Calculated properties

[PBE] WGeSi (C2/m), In_Ge, 1 of 12 replaced: density of states N(E) averaged over approximately EF ± 0.4 eV = 0.221 states/eV per atom
[PET-OMAD-S+D3(BJ) (machine-learned potential)] BiSbBr₆ (R3): second-order elastic constant C44 = 8.20 GPa
[PBEsol] ordered Sn₀.₂₅Ge₀.₇₅ (P6₃mc), neutral V_Ge (next to 4 Ge), supercell size: 32 atoms: mean radial displacement of the defect's first coordination shell (positive outward) = -0.582 Å, greatest distance moved by any host atom = 2.063 Å
[LDA] WReO₆ (tungsten rhenium oxide) (P4/mmm), neutral V_Re, supercell size: 32 atoms: mean radial displacement of the defect's first coordination shell (positive outward) = 0.043 Å, greatest distance moved by any host atom = 0.181 Å
[PBEsol] CoSe (cobalt selenide) (P6₃/mmc): a-axis length = 3.551 Å, c-axis length = 5.104 Å, density ρ = 8.219 g cm⁻³, avg. NN distance rNN = 2.415 Å, smallest interatomic separation = 2.415 Å [measured: a = 3.59, c = 5.27 Å (NiAs type), density = 7.65 g/cm³ (288 to 298 K)]
[PBEsol] CsCl-type RuSi (Pm3̄m), (110) facet, 4.1 Å thick film: vacuum work function = 4.9 eV
[LDA] AuTlI₄ (gold thallium iodide) (P2₁/c), 2D sheet, 1L nanosheet: ionization potential = 6.2 eV
[PET-MAD-S 1.6 (machine-learned potential)] TiSi (titanium silicide) (Cmmm), (100) facet, 7.2 Å thick film: surface energy = 1.7 J/m^2
[r2SCAN] SrGaSiH (P3m1): average volume per atom = 19 Å^3/atom [measured: volume = 19.00 Å³/atom (diffraction)]
[PBEsol] YbSi (ytterbium silicide), (001)-oriented film, ~8 Å thick, outermost Si replaced by As (remark: doubtful): density of states N(E) averaged over approximately EF ± 0.2 eV = 0.270 states/eV per atom
[PBE] CoNiSi₄ (cobalt nickel silicide) (R3̄m), (112̄0) facet, 5.7 Å thick film (remark: doubtful: it includes the strain energy of another functional's geometry): surface energy = 1.6 J/m^2
[PBEsol] In₂GaP₃ (indium gallium phosphide) (P3m1), Sn_In (site 2 of 2), 1 of 8 replaced: substitution energy = 0.9 eV
[LDA] Si₃GeN₄O₂ (P1): density ρ = 3.350 g cm⁻³, avg. NN distance rNN = 1.671 Å, a-axis length = 4.892 Å, cell length b = 5.261 Å, c-axis length = 5.273 Å, mean bond length at the Si site for 4-fold coordination = 1.695 Å
[PET-MAD-S 1.6 (machine-learned potential)] YInV2O8 (I-4): bulk modulus B0 = 157 GPa
[r2SCAN] ZrSSe (Imma), (110) facet, 8.0 Å thick film: ionization potential = 5.9 eV
[HSE06] rhombohedral Bi₂Se₃, 2D sheet, 1L nanosheet: CBM depth below vacuum = 4.9 eV
[PBEsol] PdNiGeSi (P21/m), neutral Ge vacancy, 32-atom cell: mean radial displacement of the defect's first coordination shell (positive outward) = 0.009 Å, greatest distance moved by any host atom = 0.095 Å
[PBE] Al₂In₂GaP₅ (aluminum indium gallium phosphide) (Pm): average electron effective mass = 0.14 m_0
[PBE] Si₂CSn (R3m), neutral V_Si (next to 1 C), supercell size: 28 atoms: greatest distance moved by any host atom = 0.513 Å
[HSE06] In4AlAs5 (Cm), (010) surface, 4.3 Å film: computed direct band gap = 2.320 eV
[PBEsol] InAlSe₃ (indium aluminum selenide) (Cc): Hill shear modulus = 16.17 GPa, Hill-averaged Young's modulus = 40.37 GPa, Γ-point frequency of the computational cell's topmost phonon branch = 397.6 cm^-1, isotropic Poisson ratio (VRH) = 0.248, longitudinal sound velocity vl (polycrystalline) = 3.202 km s⁻¹, transverse acoustic velocity vT in polycrystalline form = 1.853 km s⁻¹
[r2SCAN] WSeTe, sheet (remark: doubtful): CBM depth below vacuum = 4.1 eV
[LDA] Ni-Cu-Al compound NiCuAl₂ (P4/mmm) (remark: without LO-TO splitting): maximum zone-center phonon frequency (no LO-TO splitting) = 371 cm^-1
[PBE] ordered W₀.₅Mo₀.₅N (P3m1), (112̄0) facet, 4.4 Å thick film: avg. NN distance rNN = 1.970 Å, film thickness (nucleus to nucleus) = 3.208 Å, smallest interatomic separation = 1.928 Å
[PBE] NbVN₂ (niobium vanadium nitride) (Pmm2), neutral Oᵢ, supercell size: 32 atoms: density of states N(E) averaged over approximately EF ± 0.4 eV = 0.222 states/eV per atom
[PBEsol] TaC (P63mc), neutral C vacancy (site 2 of 2), 32-atom cell, Ta-rich: defect formation energy = 1.4 eV
[rev-vdW-DF2] ordered W₀.₇₅Mo₀.₂₅S₂ (Pmm2), neutral Mo_S (site 2 of 4), supercell size: 24 atoms: computed HOMO-LUMO gap = 0.000 eV
[PBE0@PBE] Cd₂ZnS₂Se (I4̄m2), (100) facet, 6.1 Å thick film: CBM depth below vacuum = 3.4 eV
[revPBE] TiWC₂ (titanium tungsten carbide) (R3̄m), (112̄0) facet, 6.0 Å thick film: density of states N(E) averaged over approximately EF ± 0.2 eV = 0.431 states/eV per atom
[PBE] TiGeO₄ (Cmmm), (010) facet, 9.6 Å thick film: ionization potential = 7.6 eV
[PBEsol] LiCuO₂ (lithium copper oxide) (C2/m), (100) facet, 7.5 Å thick film: ionization potential = 6.0 eV
[PBEsol] CoFe (Cmmm), (100) surface, 4.2 Å film: density of states N(E) averaged over approximately EF ± 0.2 eV = 1.392 states/eV per atom, spin polarization around the Fermi energy = -78.52 %, maximum site-projected spin moment = 2.932 μB